DFT results

1. tetragonal Fe$_{2}$PtPd intermetallic (space group I4/mmm): GGA-PBEsol unit-cell edge length a 3.797 Å, c lattice constant 7.386 Å
2. monoclinic gallium aluminum arsenide (GaAl$_{5}$As$_{6}$) (space group Cm), substitutional germanium on the arsenic site (site 2 of 6), site fraction 1/18: GGA-PBE unit-cell edge length a 15.07 Å, lattice parameter b 4.055 Å, c lattice constant 9.680 Å, mean distance between the dopant and its 4 nearest neighbours 2.468 Å, per-atom volume change ΔV/V$_{0}$ 0.291 %
3. rhombohedral NaAsF$_{6}$, substitutional phosphorus on the arsenic site, site fraction 1/4: GGA-PBEsol unit-cell edge length a 5.309 Å, c lattice constant 14.06 Å, mean distance between the dopant and its 6 nearest neighbours 1.634 Å, per-atom volume change ΔV/V$_{0}$ -0.652 %
4. monoclinic Ti$_{3}$CN$_{2}$ (space group C2/m): GGA-PBEsol unit-cell edge length a 5.179 Å, lattice parameter b 8.992 Å, c lattice constant 2.994 Å
5. NaBiTe2 (space group R3m): GGA-PBEsol unit-cell edge length a 5.243 Å, c lattice constant 20.10 Å
6. ZnHfF6 (space group Fm-3m): GGA-PBE unit-cell edge length a 8.134 Å
7. cubic ordered Cd$_{0.75}$Zn$_{0.25}$Te (space group P-43m), substitutional arsenic on the tellurium site, site fraction 1/16: GGA-PBE unit-cell edge length a 6.453 Å, mean distance between the dopant and its 4 nearest neighbours 2.574 Å, per-atom volume change ΔV/V$_{0}$ -1.544 %
8. rock-salt ScP (space group Fm-3m): GGA-PBEsol unit-cell edge length a 5.253 Å [experiment: a = 5.312 Å (NaCl type)]
9. HfTaSe4 (space group P-3m1): r2SCAN+D3(BJ) unit-cell edge length a 3.619 Å, c lattice constant 12.44 Å
10. hexagonal SiPb (space group P6$_{3}$mc): GGA-PBE unit-cell edge length a 4.431 Å, c lattice constant 7.271 Å, theoretical density 6.320 g/cc, mean nearest-neighbour (NN) spacing 2.714 Å, minimum interatomic distance 2.714 Å
11. tetragonal SrWO$_{4}$: r²SCAN unit-cell edge length a 5.432 Å, c lattice constant 11.93 Å [experiment: a = 5.417, c = 11.951 Å (powder, diffraction)]
12. Au2Cu (space group P-3m1): GGA-PBE unit-cell edge length a 2.911 Å, c lattice constant 6.721 Å, theoretical density 15.40 g/cc, mean nearest-neighbour (NN) spacing 2.696 Å, minimum interatomic distance 2.696 Å